| Formula | Space group | Method | Average volume per atom [Å³/atom] | experiment |
|---|---|---|---|---|
| Ba2TiGe2O8 | Cmm2 | GGA-PBEsol | 15.7 | volume 15.61 Å³/atom (diffraction) |
| diaspore (aluminum oxyhydroxide) | No. 62 | r2SCAN0 | 7.2 | volume 7.37 Å³/atom (diffraction) |
| Eu1 K2 Se5 Si1 | No. 14 | GGA-PBE | 29.3 | volume 28.44 Å³/atom (171 K, diffraction) |
| Heusler Co2MnSi | No. 225 | GGA-PBEsol | 10.7 | volume 11.09 Å³/atom (diffraction) |
| Pb2VO2(SeO3)2Cl | P21 | r²SCAN | 15.9 | volume 15.75 Å³/atom (293 K, diffraction) |
| orthorhombic silicon disulfide | - | GGA-PBE | 33.1 | volume 24.65 Å³/atom (diffraction) |
| sodium hexafluoroaluminate | No. 14 | vdW-DF3-opt2 | 11.8 | volume 11.79 Å³/atom (295 K, diffraction) |
| chalcopyrite copper aluminum disulfide | - | PBE0 | 18.6 | volume 18.57 Å³/atom (diffraction) |